Crystal, Space group, Case, Method, Result, measured
LiBiFe2O6, Fdd2, -, r2SCAN+U, net magnetization 0.00 μ_B/atom, -
Sc2Bi, I4/mmm, -, r2SCAN, ΔHf -0.63 eV per atom, -
Li4SbS2Br3, P21/m, -, r2SCAN, mass density 3.56 g cm⁻³; formation energy with respect to competing phases 32 meV atom⁻¹; E_coh per atom 3.20 eV per atom, -
NaFeO2 (sodium ferrite), C2221, -, r2SCAN+U, calculated energy band gap 2.96 eV, -
LuTa3B6, Amm2, -, PBE, ΔHf -0.78 eV per atom, -
Tl2Hg3S4, C2/c, -, r2SCAN+rVV10, shear modulus G 14 GPa; Young's modulus 36 GPa, -
RuInGa2, Pmn21, -, HSE06, calculated energy band gap 0.73 eV, -
CsMg4Sb3, P4/mmm, treated as non-magnetic, PBE, volume per atom 32.9 Å³/atom, -
Ba5(BO3)2Te2, P-6m2, -, PBE, mass density 4.24 g cm⁻³; formation energy with respect to competing phases 111 meV atom⁻¹; E_coh per atom 5.46 eV per atom, -
Ta2Fe, Fddd, -, PBE, B0 214 GPa, -
MgRhBe, Pnma, -, PBE, net magnetization 0.00 μ_B/atom, -
TaMnB4, P6/mmm, -, r2SCAN, largest local moment 2.92 Bohr magnetons; μ0M 0.66 T; unsigned degree of spin polarisation at EF 4 %; energy of the lowest non-ferromagnetic order relative to the ferromagnetic state 8 meV per magnetic atom, -
orthorhombic lanthanum ferrite, -, -, r2SCAN, B0 175 GPa, "bulk modulus = 170 GPa (powder, 290 K, high-pressure neutron diffraction to 5.5 GPa)"
ThNF (thorium nitride fluoride), R-3m, -, HSE06, volume per atom 15.6 Å³/atom, -
MnPtF6, R-3, -, r2SCAN+U+rVV10, volume per atom 12.7 Å³/atom, volume = 13.30 Å³/atom (diffraction)
GaNbO4 (gallium niobate), P-421m, -, r2SCAN, net magnetization 0.00 μ_B/atom, -
Li2MgS2, Pmn21, -, r2SCAN, calculated energy band gap 3.91 eV, -
galena (PbS), Fm-3m, -, r2SCANh, volume per atom 26.6 Å³/atom, "volume = 25.91 Å³/atom (150 K, diffraction)"
BeSiF6, R-3, -, G0W0@r2SCAN, smallest direct energy gap from single-shot GW with r²SCAN orbitals and eigenvalues 14.26 eV; energy of the minimum direct gap above Eg in r²SCAN-based G₀W₀ 0.00 eV, -
Ag2MgCl4, Cmmm, -, r2SCAN, volume per atom 23.6 Å³/atom, -
GdNiBC, P4/nmm, -, r2SCAN, net magnetization 1.76 μ_B/atom, -
MgFeCr4O8, F-43m, -, r2SCAN+U, ΔHf -2.39 eV per atom, -
LaCuO(BO3), P-6, -, r2SCAN, largest local moment 0.58 Bohr magnetons; μ0M 0.00 T; energy of the lowest non-ferromagnetic order relative to the ferromagnetic state -153 meV per magnetic atom, -
KAgO, I4/mmm, -, r2SCAN+rVV10, net magnetization 0.00 μ_B/atom, -
PdGa2S4, I4/m, -, r2SCAN+rVV10, B 39 GPa; shear modulus G 31 GPa; Young's modulus 73 GPa, -
K2Cd3Te4, C222, -, HSEsol, volume per atom 34.2 Å³/atom, -
HAsO3 (metaarsenic acid), P1, -, r2SCAN, volume per atom 12.0 Å³/atom, -
BaNi2Ge2, Cmcm, -, r2SCAN+rVV10, volume per atom 20.2 Å³/atom, -
Sr2MnZn2Sb2O2, I4/mmm, -, r2SCAN, ΔHf -1.43 eV per atom, -
Li7Rh5Ir2B4, Amm2, -, r2SCAN, mass density 7.39 g cm⁻³; formation energy with respect to competing phases 44 meV atom⁻¹; E_coh per atom 4.73 eV per atom; DOS(EF) 0.29 per eV per atom, -
Cs3AgPt2Te4, Immm, -, r2SCAN, net magnetization 0.00 μ_B/atom, -
BaPbO3 (barium metaplumbate), Imma, -, r2SCAN, net magnetization 0.00 μ_B/atom, -